DFT results

| Compound | Space group | System | observed | Theory | Result |
|---|---|---|---|---|---|
| C2H8IN | C2/m, #12 | P = 4.5 GPa | - | optB88-vdW | computed band gap 4.55 eV |
| C4H5IN2O | P-1, #2 | - | volume = 12.42 Å³/atom (296 K, diffraction) | rVV10 | volume 11.7 Å³/atom |
| aluminum monoselenide (AlSe) | Fm-3m, #225 | - | - | HSE06 | density of states within about 0.2 eV of the Fermi level 0.409 states/eV per atom; mean Fermi velocity 8.850 10⁵ m/s |
| C5FeS5 | C2/c, #15 | - | - | HSE06 | mean electron effective mass 3.02 m_e |